In the lab, MgSiN2 (Pna21) shows a smallest direct gap of 6.35 eV (film, optical transmittance). WC gives orthorhombic magnesium silicon nitride (+1% isotropic strain within the (010) plane) a calculated minimum vertical band gap of 4.326 eV.
DFT-PBE predicts that the hafnium tungsten niobium oxide HfW<sub>2</sub>NbO<sub>8</sub> (P2/m, No. 10) has a density of states within about 0.4 eV of the Fermi energy of 0.448 states/eV per atom.
DFT-PBEsol predicts that Sb<sub>4</sub>Se<sub>2</sub>STe<sub>3</sub> (Cm, No. 8) (+4.5% biaxial strain in (010), no Poisson relaxation) has an average nearest-neighbor distance of 2.733 Å, a d<sub>min</sub>(S–first shell) of 2.566 Å and a longest S bond length in the first coordination shell of 2.566 Å.
DFT (LDA) predicts that KLaHf2O6 (Amm2) (remark: doubtful: it includes the strain energy of another functional's geometry) has a heat of formation of -3.6 eV/atom.
DFT-PBEsol gives intermetallic Mn<sub>2</sub>FePt<sub>3</sub> (Pmmm, No. 47) (with the lattice vectors of Mn<sub>2</sub>FeNi<sub>3</sub>) (remark: doubtful) a density of states within about 0.2 eV of the Fermi energy of 1.168 states/eV per atom.
PW91 predicts that intermetallic NbW (Pm-3m, No. 221) (remark: doubtful: it includes the strain energy of another functional's geometry) has an E − E(Cmmm) of 4.31 meV atom⁻¹.
HSE06@PBE gives TaNbSb2O10 (Pm) a calculated minimum vertical band gap of 3.347 eV.
optB88-vdW gives CdCl<sub>2</sub> (cadmium chloride) (R-3m, No. 166) (applied [1-100]–[0001] shear of +1.5%) a frequency of the lowest Γ-point optical mode (negative values denote imaginary frequencies) of 128.3 cm^-1.
In the lab, WSi2 (I4/mmm) shows a volume of 13.48 Å³/atom (diffraction). optB88-vdW gives C11b tungsten disilicide a mean atomic volume of 14 Å³/atom.
DFT-PBE predicts that LaYO3 (P3m1) (-3.6% biaxial strain in the (11-20) plane) has an E<sub>strain</sub> of 19.87 meV atom⁻¹ and an average in-plane normal stress (+ tensile, − compressive) of -5.896 GPa.
DFT-r2SCAN predicts that intermetallic GdPd<sub>3</sub> (Pm-3m, No. 221) (+1.6% isotropic strain within the (110) plane) (remark: doubtful) has a density of states within about 0.2 eV of the Fermi energy of 0.334 states/eV per atom and a spin polarization near the Fermi level of -1.77 %.
PW91+SOC gives a sheet of ordered Hf<sub>0.5</sub>Ti<sub>0.5</sub>Se<sub>2</sub> (uniaxial strain ε<sub>xx</sub> = +4%, x ∥ shortest lattice vector) (remark: doubtful) a density of states within about 0.2 eV of the Fermi energy of 0.107 states/eV per atom.
DFT (LDA) gives the indium gallium aluminum nitride InGa<sub>4</sub>AlN<sub>6</sub> (Cm, No. 8) (under uniaxial strain of +1% in the [100] direction) an E<sub>strain</sub> of 0.892 meV atom⁻¹ and a σ (uniaxial, tension positive) of 2.624 GPa.
Experiment gives Nd2CuO4 (I4/mmm) a volume of 13.45 Å³/atom (20 K, diffraction). DFT-r2SCAN predicts that Nd<sub>2</sub>CuO<sub>4</sub> (neodymium cuprate) (I4/mmm, No. 139) has a mean atomic volume of 13 Å³/atom.
DFT-PBEsol predicts that Ti<sub>6</sub>CN<sub>5</sub> (P2/m, No. 10) (under uniaxial strain of +1.5% in the [010] direction) has a mean atomic volume of 9 Å³/atom.
PBE+U predicts that the lithium nickel rhodium fluoride LiNiRhF<sub>6</sub> (P4<sub>2</sub>nm, No. 102) has a cell length a of 4.705 Å and a lattice parameter c of 9.298 Å.
DFT (LDA) gives CoSb<sub>6</sub>Se<sub>2</sub> (P-62m, No. 189) a total density of states (TDOS) at E<sub>F</sub> of 0.689 states/eV per atom.
PW91 predicts that Sc<sub>2</sub>PCl<sub>3</sub> (P4/mmm, No. 123) (under uniaxial strain of -1.5% in the [110] direction) has a density of states within about 0.2 eV of the Fermi energy of 0.358 states/eV per atom, an E<sub>strain</sub> of 1.561 meV atom⁻¹ and a σ (uniaxial, tension positive) of -1.503 GPa.
DFT-PBEsol gives SiWO<sub>5</sub> (I4mm, No. 107) a mean atomic volume of 15 Å³/atom.
DFT-HSE06 predicts that Mg<sub>2</sub>GeZnO<sub>4</sub> (P4mm, No. 99) (with the lattice vectors of Mg<sub>2</sub>CdZnO<sub>4</sub>) (remark: doubtful: the step to a band edge, which was taken from another method's bands, may not hold here) has a calculated bandgap energy of 0.4 eV.
In experiments on unstrained NbC0.5 (alloy, orthorhombic), the band gap is 0 eV (a metal, no gap). WC gives Nb2C (Pnma) (+0.8% uniaxial strain along [010]) a calculated bandgap energy of 0.0 eV.
SevenNet-l3i5 (machine-learned potential) predicts that PtCu2Al2 (R3m) has a heat of formation of -0.3 eV/atom.
DFT-r2SCAN predicts that LiH<sub>2</sub>OCl (Cmcm, No. 63) (remark: doubtful) has a m<sub>h</sub>* (harmonic average over directions) of 1.623 mₑ.
DFT (LDA) predicts that As<sub>2</sub>S<sub>2</sub>Te (I4<sub>1</sub>md, No. 109) (remark: doubtful: it relaxed to a cell whose proportions differ from the given one's by over 8%) has a m<sub>e</sub>* of 0.28 mₑ.
DFT (LDA) gives ordered Hf<sub>0.25</sub>Zr<sub>0.75</sub>O<sub>2</sub> (P-4m2, No. 115) a mean atomic volume of 11 Å³/atom.
PET-OMAD-S (machine-learned potential) gives alpha-yttrium trialuminide (-2.4% isotropic strain within the (0001) plane) a frequency of the lowest Γ-point optical mode (negative values denote imaginary frequencies) of 127.3 cm^-1.
DFT-r2SCAN gives RbTe<sub>2</sub>Se<sub>6</sub> (R-3m, No. 166) a density of states within about 0.4 eV of the Fermi energy of 0.473 states/eV per atom.
r2SCAN+rVV10 predicts that intermetallic MnFe<sub>3</sub>Pt<sub>2</sub>Ni<sub>2</sub> (Pmmm, No. 47) has a magnetic moment of 1.9 μB/atom.
PBE+D3(BJ) predicts that ordered AlSe<sub>0.75</sub>S<sub>0.25</sub> (P3m1, No. 156) has a ρ<sub>calc</sub> of 3.291 g/cm^3, an average nearest-neighbor distance of 2.417 Å, a cell length a of 3.684 Å, a lattice parameter c of 16.18 Å and an average distance from the Al site to its 4 nearest neighbors of 2.454 Å.
DFT-r2SCAN gives the sodium magnesium nickel fluoride Na<sub>4</sub>MgNi<sub>3</sub>F<sub>12</sub> (Cmmm, No. 65) a magnetic moment of 0.1 μB/atom.
MACE-MPA-0 (machine-learned potential) predicts that B20 MnSi (P213) (+2.4% uniaxial strain along [110], other dimensions held) has an E<sub>strain</sub> of 6.686 meV atom⁻¹ and a σ (uniaxial, tension positive) of 7.437 GPa.
DFT-PBEsol predicts that intermetallic YZrPt<sub>4</sub> (F-43m, No. 216) (external pressure of 15 GPa) has a mean atomic volume of 17 Å³/atom.